formula, space group, case, method, remark, result, lab value
MnV5Cr2, I4/mmm, -, SevenNet-l3i5 (machine-learned potential), without LO-TO splitting, top optical phonon 309 cm⁻¹, -
Sn4Pb2STe5, P3m1, -, PBEsol, -, computed band gap 0.0 eV, -
C6H10F6N2Si, P2/c, -, LDA, -, volume 9 Å³ per atom, "volume = 9.40 Å³/atom (100 K, diffraction)"
ordered Sc0.4In0.2Ga0.4N, I4mm, -, HSE06, -, computed smallest direct gap 1.563 eV; median energy of the optical transitions 6.705 eV, -
Sc3Co4Cu, R-3m, -, SevenNet-0 (machine-learned potential), -, lowest optical phonon at the zone centre (negative if imaginary) 83.40 cm⁻¹, -
Ir4Zn5, I4/mmm, -, PBEsol, -, density of states within about 0.2 eV of the Fermi level 0.729 states/eV per atom, -
Ti3IrPd2Ge2Si, Amm2, -, LDA, -, energy of formation -0.8 eV per atom, -
C10H10O4Te2, P-1, -, HSE06+BSE, -, binding energy of the lowest direct exciton 1.132 eV; energy of the lowest bright exciton 2.565 eV, -
CaAg2Se4, I41/a, at 4 GPa, HSE06, -, computed band gap 1.6 eV, -
ordered In0.25Al0.75As0.5P0.5, P3m1, "-1.5% uniaxial strain along [11-20], other dimensions held", mBJ, -, hole mass (harmonic mean over directions) 0.409 m_e, -
SiS2, C2/m, -, PBEsol, -, volume 17 Å³ per atom, SiS2 (I-42d): volume = 21.34 Å³/atom (diffraction)
SnNS3, R-3, -, rev-vdW-DF2, -, volume 20 Å³ per atom, -
SnPtS2Te2, Imm2, -, PET-OMAD-S (machine-learned potential), -, shear modulus (Hill average) 17.51 GPa; Young's modulus (Hill average) 44.65 GPa; Poisson's ratio (Hill average) 0.275; longitudinal speed of sound in a polycrystal 2.863 km/s; transverse speed of sound in a polycrystal 1.595 km/s; elastic Debye temperature 179.7 K, -
InGaAlSe3, Cm, -, r2SCAN+D3(BJ), -, mean distance from the Se site to its 3 nearest neighbours 2.527 Å, -
Na2AuGaF6, C2/m, on the lattice of Ag2AuGaF6, PBEsol, -, shear modulus (Hill average) 15.50 GPa; Young's modulus (Hill average) 39.67 GPa; Poisson's ratio (Hill average) 0.279; longitudinal speed of sound in a polycrystal 3.159 km/s; transverse speed of sound in a polycrystal 1.748 km/s, -
CdZn3Se2Te2, R3m, -, LDA, -, density of states within about 0.2 eV of the Fermi level 0.334 states/eV per atom, -
CsSbF4, C2, -, r2SCAN, -, computed smallest direct gap 4.822 eV, -
Cu3Fe2Co, Pm, -, PBEsol+DMFT, -, largest lasting moment of a d shell in the paramagnet 2.107 μB; largest instantaneous moment of a d shell 2.497 μB, -
Rb2NaSmCl6, Fm-3m, -, r2SCAN, -, energy of formation -2.3 eV per atom, -
Os2Au5Si, Pbam, on the lattice of Fe2Au5Si, optB86b-vdW, -, computed band gap 0.0 eV, -
GeHgS2, P3m1, -, r2SCAN, -, computed band gap 0.0 eV, -
SrCaV2O7, C2, -, PET-OMAD-S (machine-learned potential), -, shear modulus (Hill average) 25.50 GPa; Young's modulus (Hill average) 68.01 GPa; Poisson's ratio (Hill average) 0.334; longitudinal speed of sound in a polycrystal 5.506 km/s; transverse speed of sound in a polycrystal 2.752 km/s; elastic Debye temperature 370.1 K, -
Sc2Pd4ZnIn, C2/m, C2/m order, PBEsol, -, density of states within about 0.4 eV of the Fermi level 0.548 states/eV per atom; energy relative to the R-3m order -2.505 meV/atom, -
HfZnGa, P63/mmc, -, HSE06, -, computed band gap 0.0 eV, -
YFeNi4, F-43m, -, LDA, -, density of states within about 0.2 eV of the Fermi level 1.280 states/eV per atom; spin polarisation near the Fermi level -71.29 %; largest spin moment on one atom 2.991 μB, -
NaCa2Ga4, Immm, -, r2SCAN, -, volume 24 Å³ per atom, -
Mn4FeAl2O, P-3m1, -, TASK, -, net moment 2.1 μB per atom, -
RbMg4PAs2, P4/mmm, -, DD-r2SCANH, -, computed band gap 2.2 eV, -
monoclinic Y2O3, C2/m, at 20 GPa, HSE06, -, onset of strong absorption (10 per μm) 6.746 eV; reflectance at 589 nm 10.87 %; refractive index at 589 nm 1.984; extinction coefficient at 589 nm 0.000; refractive index at 193 nm 2.449; extinction coefficient at 193 nm 0.043, "Y2O3 (B, C2/m) at ambient pressure: refractive index = 1.97 (at 589 nm)"
RuNi2Pt2Pd, P4/mmm, -1% biaxial strain in the (001) plane, HSEsol, -, computed band gap 0.0 eV, -
C10H4I2N4S4, P21/c, -, r2SCAN+D3(BJ), doubtful: it relaxed to a cell whose proportions differ from the given one's by over 8%, mean electron mass 1.36 electron masses, -
La2Pt4InSi3, P-4m2, "+2% biaxial strain in the (001) plane, other dimensions held", PBEsol, -, "density of states within about 0.2 eV of the Fermi level 0.514 states/eV per atom; energy relative to the unstrained cell 13.89 meV/atom; mean in-plane stress, positive in tension 5.533 GPa", -